DFT results

Crystal	Space group	Case	Method	Calculated bandgap [eV]	experiment
sperrylite (PtAs₂)	-	-	HSE03	0.6	band gap 0.5 eV
Nb₄Al₂CN	P3̄m1	-	revPBE	0.0	-
Be₂TeSe	P4̄m2	-	HSEsol	2.5	-
rock-salt CsCl	Fm-3m	-	DFT-PBEsol	4.9	CsCl (Pm-3m): band gap 8.4 eV (approximate, exciton absorption not clearly separated, optical absorption)
SiC	P3m1	at 2.5 GPa	hybrid DFT (HSE06)	2.7	SiC (6H, P63mc) at ambient pressure: band gap 3.0 eV (298 K)
CdTe	P6₃/mmc	-	DFT (LDA)	0.0	CdTe (F-43m): band gap 1.49 eV (300 K)
c-BN	-	biaxial ε∥ = +1%, (110) plane	GW (G0W0 from PBE)	5.9	unstrained BN (cubic, F-43m): band gap 6.4 eV
rock-salt PbSe	Fm3̄m	-1.5% biaxial strain in (111), no Poisson relaxation	PBE0	1.1	unstrained PbSe (Fm-3m): band gap 0.27 eV (approximate)
zinc-blende BP	F4̄3m	biaxial ε∥ = +1.5%, (110) plane	HSE06@PBE	1.9	unstrained BP (F-43m): band gap 2.0 eV (300 K)
MgZnO₂	P3m1	biaxial ε∥ = +2%, (0001) plane	HSE06@PBE	3.6	Mg0.5Zn0.5O (alloy): band gap 4.5 eV (film, metastable solid solution)
NaAsCO	R3m	-	PBE0@PBE	4.3	-
rock-salt KBr	Fm-3m	-	DFT (LDA)	4.3	band gap 7.6 eV
Hf2Pd	I4/mmm	-1% biaxial strain in the (001) plane	PBE+SOC	0.0	-
ScInN2	P4/mmm	at 6 GPa	SCAN	1.1	-
B1 ScS	-	under uniaxial strain of +2.4% in the [001] direction, other dimensions fixed	optB86b-vdW	0.0	unstrained ScS (Fm-3m): band gap 0 eV (metallic, no gap)
TaPd₂	Immm	-	r2SCAN+rVV10	0.0	-
Sr₂ZnN₂	I4/mmm	biaxial ε∥ = +2.25%, (001) plane	TASK	1.8	-
ScAlN₂	P4̄m2	biaxial ε∥ = +1.5%, (100) plane	DFT-PBE	2.2	-
Zn₄TeO₃	P4̄3m	-	DFT-PBE	0.0	-
NaCl-type LiI	-	biaxial ε∥ = -1.5%, (001) plane	PBE+D3	4.3	unstrained LiI (rock salt, Fm-3m): band gap 6.1 eV (mostly low-temperature values)
LaRh₂B₂C	I4/mmm	-	DFT-PBE	0.0	-
FeSeS	P2/m	1 + 1 superlattice	hybrid DFT (HSE06)	1.4	-
antifluorite Rb₂Te	Fm3̄m	-	GW (G0W0 from LDA)	3.3	Rb2Te (phase not stated): band gap 3.3 eV
NbC	P6̄m2	cell parameters taken from NbN	optB88-vdW	0.0	unstrained NbC (Fm-3m): band gap 0 eV (a metal, no gap)